Computed values

## AlN (aluminum nitride) (space group P63/mmc, No. 194)
HSEsol results
computed minimum direct energy gap: 6.566 eV
measured: AlN (F-43m): smallest direct gap 5.93 eV (film, spectroscopic ellipsometry)

## NbSi2Ti (space group P-6m2, No. 187)
PBE results
remark: without LO-TO splitting
maximum zone-center phonon frequency (no LO-TO splitting): 410 1/cm

## AlMoOs2 (space group Fm-3m, No. 225)
LDA results
lowest Γ-point phonon frequency excluding acoustic modes (imaginary reported as negative): 179.7 1/cm

## BN3Sc2 (space group C2/m, No. 12)
LDA results
V/N: 9.9 A^3/atom

## Heusler Co2MnSb (space group Fm-3m, No. 225)
PBEsol results
remark: doubtful
density of electronic states g(E) within roughly 0.2 eV on either side of the Fermi level: 0.520 states/eV per atom
spin polarisation near the Fermi level: -13.32 %

## wurtzite cadmium telluride
PBE results
V/N: 36.3 A^3/atom
measured: CdTe (F-43m): volume 34.01 Å³/atom (diffraction)

## tetragonal hafnium oxide
PBEsol results
remark: doubtful
static εr: 61.4
measured: HfO2 (phase not stated): static permittivity 25 (298 K)

## CoCu2Ni (space group R-3m, No. 166)
MACE-MPA-0 (machine-learned potential) results
C44: 59.57 GPa
νH: 0.304
vL (polycrystal): 5.436 km/s
polycrystalline shear wave velocity: 2.886 km/s
Debye temperature from elastic constants: 427.1 K